Simulation summary

zirconium indium nitride (Zr₆In₂N) (P4/mmm)
functional: r2SCAN
density of states N(E) averaged over approximately EF ± 0.2 eV: 0.929 states/eV per atom

Fe4Co2PdNi (P4mm), -2% uniaxial strain along [110]
functional: PBEsol
mean atomic volume: 11.5 A^3/atom

Rb₂GeH₅F (I4mm), on the lattice of Rb2SiH5F
functional: r2SCAN
c33: 27.42 GPa
c44: 10.71 GPa
Poisson's ratio (Hill): 0.299
longitudinal sound speed in the polycrystalline material: 3.257 km s⁻¹
polycrystalline transverse sound velocity: 1.744 km s⁻¹
ΘD (elastic): 234.1 K

C₄H₁₆Cl₄FeN₂ (P2₁/c), at 2 GPa
functional: TM
magnetic moment per atom: 0.15 Bohr magnetons per atom

yttrium(III) bromide (P6₃/m), on the lattice of CeBr3
functional: r2SCAN
hole eff. mass (directional harmonic avg.): 1.822 mₑ
c11: 23.88 GPa
c12: 7.16 GPa
c13: 29.61 GPa
c33: 41.70 GPa

ordered InP₀.₅As₀.₂₅Sb₀.₂₅ (P3m1)
functional: LDA
mean atomic volume: 27.4 A^3/atom

Cd3MnTe4 (R3m), spins alternating (10-10) planes
functional: LDA
magnetic moment per atom: 0.00 Bohr magnetons per atom

lanthanum indium silicide (La₃In₃Si) (Imm2)
functional: r2SCAN
remark: doubtful: the average over energy may be far from the value at the Fermi level itself, and can even change the other way
density of states N(E) averaged over approximately EF ± 0.2 eV: 0.739 states/eV per atom

BaSrTiRuO6 (F-43m), +1.5% uniaxial strain along [111]
functional: HSE06
max. atomic spin moment ms: 1.485 Bohr magnetons

ordered Hg₀.₂₅Cd₀.₇₅S (R3m)
functional: r2SCAN
c33: 93.39 GPa
c44: 14.12 GPa
Poisson's ratio (Hill): 0.376
longitudinal sound speed in the polycrystalline material: 3.907 km s⁻¹
polycrystalline transverse sound velocity: 1.741 km s⁻¹
ΘD (elastic): 198.4 K

LaLuO3 (P3m1)
functional: PBEsol
lowest zone-center optical phonon frequency (negative if imaginary): 99.62 cm^-1
one-third of the trace of the high-frequency dielectric tensor: 4.779
directionally averaged long-wavelength refractive index: 2.186
birefringence n∥ − n⊥ relative to the optic axis: -0.034

molybdenum platinum sulfide (MoPt₂S₆) (C2/m)
functional: vdW-DF-C09
remark: doubtful: it includes the strain energy of another functional's geometry
ΔEf: -0.57 eV atom⁻¹

Ag₂SiSeTe₂ (Cmc2₁), +0.8% biaxial strain in the (100) plane
functional: r2SCAN
mean atomic volume: 28.6 A^3/atom

Co-Ni compound Co₃Ni₂ (P4/mmm)
functional: HSE06
remark: doubtful: it includes the strain energy of another functional's geometry
ΔEf: -0.08 eV atom⁻¹

Co-Pt compound CoPt (P3̄m1), +1% biaxial strain in the (0001) plane
functional: LDA
density of states N(E) averaged over approximately EF ± 0.2 eV: 0.759 states/eV per atom
average electron speed at the Fermi level: 4.621 10⁵ m/s
spin polarization ratio near the Fermi energy: -42.92 %
max. atomic spin moment ms: 1.831 Bohr magnetons
M_orb for the most magnetic atomic species: 0.101 Bohr magnetons
experiment: CoPt (P4/mmm): ordered moment 1.7 μB (for Co, on a powder)

MoSe2 (C2/m), at 2 GPa
functional: GFN1-xTB (tight binding)
remark: doubtful: it relaxed to a cell whose proportions differ from the given one's by over 8%
mean atomic volume: 19.5 A^3/atom

calcium manganese bromide (Ca₂MnBr₆) (R3̄)
functional: HSE06
max. atomic spin moment ms: 4.567 Bohr magnetons

C8H18N2O4 (C2/m), at 3 GPa
functional: r²SCAN+D3(BJ)
mean atomic volume: 7.0 A^3/atom
experiment: C8H18N2O4 (C2/m) at ambient pressure: volume 8.38 Å³/atom (298 K, diffraction)

Ta-Hf compound TaHf₇ (I4/mmm)
functional: HSE06
remark: doubtful: the cells may differ in a second way, such as a distortion that only some of them made, so their differences needn't come from the stated change
density of states N(E) averaged over approximately EF ± 0.2 eV: 1.216 states/eV per atom

Cd2LaPt (Cmcm)
functional: PBEsol
density of states N(E) averaged over approximately EF ± 0.2 eV: 0.417 states/eV per atom
Hill-averaged shear modulus GH: 34.13 GPa
polycrystalline Young's modulus (Hill): 90.60 GPa
Poisson's ratio (Hill): 0.327
longitudinal sound speed in the polycrystalline material: 3.594 km s⁻¹
polycrystalline transverse sound velocity: 1.821 km s⁻¹

PuSb (Fm-3m), +0.75% biaxial strain in the (001) plane
functional: r2SCAN
mean atomic volume: 32.1 A^3/atom
experiment: unstrained PuSb (Fm-3m): volume 30.15 Å³/atom (diffraction)

Ti4IrRh3As4 (P-43m)
functional: PET-OMAD-S+D3(BJ) (machine-learned potential)
lowest zone-center optical phonon frequency (negative if imaginary): 114.0 cm^-1

bismuth ruthenium aluminum oxide (Bi₂RuAlO₆) (R3̄m)
functional: PBEsol
mean atomic volume: 11.8 A^3/atom

Fe-Co-Pd compound FeCoPd₆ (P4/mmm), at 7.5 GPa
functional: HSE06
density of states N(E) averaged over approximately EF ± 0.2 eV: 0.455 states/eV per atom
spin polarization ratio near the Fermi energy: -57.41 %
max. atomic spin moment ms: 3.741 Bohr magnetons